First-principles data

Experimentally, RhPb (P6/mmm) has a = 5.678, c = 4.428 Å (diffraction). OFR2 predicts that CoSn-type RhPb has a lattice constant a of 5.670 Å and a c of 4.450 Å.
When ZnS (P63mc) is measured, a = 3.823 Å (298 K, powder X-ray diffraction). SCAN gives hexagonal ZnS a lattice constant a of 3.794 Å and a c of 6.227 Å.
When CdS (P63mc) is measured, a = 4.14, c = 6.75 Å (wurtzite). vdW-DF3-opt2 predicts that wurtzite CdS (space group P63mc) has a lattice constant a of 4.152 Å and a c of 6.767 Å.
Experiment gives PdAl (Pm-3m) a = 3.036 Å (β). HSE06 gives CsCl-type PdAl a lattice constant a of 3.052 Å.
Experiment gives TlMnCl3 (Pm-3m) a = 5.004 Å (G0, cubic perovskite, 300 K). r2SCAN0 predicts that cubic TlMnCl3 has a lattice constant a of 5.025 Å.
Experiment gives Zr2Ag (I4/mmm) a = 3.246, c = 12.004 Å (MoSi2 type). r2SCAN+D4 gives Zr2Ag (space group I4/mmm) a lattice constant a of 3.251 Å and a c of 12.019 Å.
Experiment gives CrCl2 (Pnnm) a = 5.957, b = 6.621, c = 3.48 Å (diffraction, on the paper's own axes). optB88-vdW predicts that CrCl2 (space group Pnnm) has a lattice constant a of 5.886 Å, a b-axis lattice constant of 6.612 Å and a c of 3.430 Å.
Measurements on LuCoC2 (Amm2) find a = 3.423, b = 4.489, c = 5.992 Å (orthorhombic CeNiC2-type, 298 K, Amm2 setting, single crystal XRD, on the paper's own axes). GGA-PBE predicts that LuCoC2 (space group Amm2) has a lattice constant a of 3.454 Å, a b-axis lattice constant of 4.476 Å and a c of 5.937 Å.
When Ag8SnSe6 (Pmn21) is measured, a = 7.917, b = 7.822, c = 11.045 Å (diffraction, on the paper's own axes). PBE0 gives Ag8SnSe6 (space group Pmn21) (remark: it relaxed far from the starting structure) a lattice constant a of 8.047 Å, a b-axis lattice constant of 7.915 Å and a c of 11.127 Å.
Experiment gives CoTiO3 (R-3) a = 5.068, c = 13.922 Å (ilmenite). MS2 predicts that ilmenite CoTiO3 has a lattice constant a of 5.062 Å and a c of 13.791 Å.
Measurements on Cs2Hg3S4 (Ibam) find a = 6.278, b = 11.601, c = 14.431 Å (293 K, diffraction, on the paper's own axes). SCAN gives Cs2Hg3S4 (space group Ibam) a lattice constant a of 6.290 Å, a b-axis lattice constant of 11.875 Å and a c of 14.401 Å.
When SmAlO3 (Pnma) is measured, a = 5.29, b = 7.474, c = 5.291 Å (diffraction, on the paper's own axes). vdW-DF-cx gives orthorhombic SmAlO3 a lattice constant a of 5.296 Å, a b-axis lattice constant of 7.473 Å and a c of 5.284 Å.